Calculated properties

Th3Fe intermetallic in No. 62 by DFT (LDA) → calculated energy band gap 0.00 eV
AuCs2SbCl6 in No. 139 by DFT-r2SCAN → calculated energy band gap 0.19 eV
CsLaHgTe3 in Cmcm by DFT-HSE06 → calculated energy band gap 1.83 eV
Cs2IBr in No. 166 by DFT-HSE06 → calculated energy band gap 4.86 eV
KSbP2S6 in P21 by DFT-HSE06 → calculated energy band gap 3.11 eV; vs experiment: optical gap 2.9 eV (give or take 0.1, at room temperature, by diffuse reflectance, on a powder)
scandium cobalt antimonide ScCoSb in No. 62, NSP calculation by DFT-r2SCAN → calculated energy band gap 0.00 eV
copper iron oxide CuFeO2 in No. 119 by DFT-r2SCAN → calculated energy band gap 1.07 eV; vs experiment: CuFeO2 (delafossite, R-3m): band gap 1.5 eV (indirect, approximate)
indium telluride In2Te3 in No. 82 by r2SCAN+rVV10 → calculated energy band gap 1.32 eV; vs experiment: In2Te3 (α, F-43m): band gap 1.1 eV (298 K)
gadolinium scandium germanide GdScGe in No. 139 by DFT-PBE → calculated energy band gap 0.00 eV
strontium indium selenide SrIn2Se4 in No. 97 by DFT-HSE06 → calculated energy band gap 2.61 eV
cesium nickel oxide CsNiO3 in No. 194 by DFT-r2SCAN → calculated energy band gap 0.00 eV
Na3ScBr6 in P-31c by DFT-r2SCAN → calculated energy band gap 3.82 eV
copper molybdenum oxide Cu3MoO6 in No. 2 by DFT-HSE06 → calculated energy band gap 1.81 eV
ZnS2 in Pa-3 by DFT-HSE06 → calculated energy band gap 2.50 eV; vs experiment: band gap 2.7 eV
2H-MoSe2 in P63/mmc by DFT-HSE06 → calculated energy band gap 1.38 eV; vs experiment: band gap 1.1 eV (n-type)